Simulation summary

Q: What does DFT-PBEsol give for BiSr in Cmcm?
A: The atomic volume is 35.8 Å^3/atom.

Q: What does DFT-r2SCAN give for GaN₃ScY in P3m1?
A: The Debye temperature from elastic constants is 553.5 K.

Task: estimate the MACE-MPA-0 (machine-learned potential) result for LaNbO₆Pb₂ in Fm3̄m.
Answer: formation enthalpy -2.23 eV per atom

Q: What does DFT-PBE give for GeN₈Si₄Sn in Pm ((001) plane strained biaxially by +1%)?
A: The strain energy is 2.419 meV/atom and the average in-plane stress (tensile positive) is 3.323 GPa.

Task: estimate the DFT-PBEsol result for rock-salt yttrium monosulfide.
Answer: density of states within about 0.2 eV of the Fermi energy 0.436 states/eV per atom, mean magnitude of the group velocity on the Fermi surface 9.030 10⁵ m/s, direction-averaged ωp 6.731 eV and ρ × λ (directional average) 10.11 10⁻¹⁶ Ω m²

Q: What does DFT-PBEsol give for zirconia in P4₂/nmc ((001) plane strained biaxially by -0.5%)?
A: The strain energy is 1.134 meV/atom and the average in-plane stress (tensile positive) is -2.894 GPa.

Task: estimate the GFN1-xTB (tight binding) result for zinc-blende silicon carbide (remark: without LO-TO splitting).
Answer: highest phonon wavenumber at q = 0 (without LO–TO splitting) 687 1/cm
In the lab, SiC (F-43m) shows a highest zone-centre phonon of 797.5 cm⁻¹ (3C (zinc blende), 292 K, FTIR reflectance).

Q: What does DFT-PBEsol give for zinc-blende Si₀.₅Ge₀.₅ ([111] axis strained uniaxially by +2%)?
A: The atomic volume is 21.7 Å^3/atom.

Task: estimate the DFT (LDA) result for HfO₉Pb₃Ti₂ in Cmmm (remark: doubtful).
Answer: directionally averaged hole effective mass (harmonic mean) 0.435 m₀

Task: estimate the DFT-PBEsol result for BaHf3O6 in P4/mmm.
Answer: density ρ 9.453 g cm⁻³, average nearest-neighbor distance 2.175 Å, a-axis length 4.085 Å, length of lattice vector c 8.093 Å and average first-shell bond length around the Hf site 2.405 Å

Task: estimate the SCAN result for CrSi in P63/mmc (remark: doubtful: it includes the strain energy of another functional's geometry).
Answer: formation enthalpy 0.41 eV per atom
Measurements on CrSi (P213) find a formation enthalpy of -15 kcal/mol (298 K).

Task: estimate the revPBE result for Co₂NiRu₃ in P3̄m1.
Answer: calculated band gap 0.00 eV

Q: What does rSCAN give for Co3Pt2Ni3 in P-4m2?
A: The net spin moment is 1.14 Bohr magnetons per atom.

Task: estimate the DFT-r2SCAN result for AsGa₇Sb₆ in R3m.
Answer: formation enthalpy -0.25 eV per atom

Q: What does rVV10 give for ordered W₀.₂₅Mo₀.₇₅O₃ in Pm ((001) plane strained biaxially by -1.2%)?
A: The atomic volume is 12.8 Å^3/atom.

Q: What does DFT-r2SCAN give for a sheet of V3SnS8?
A: The net spin moment is 0.25 Bohr magnetons per atom.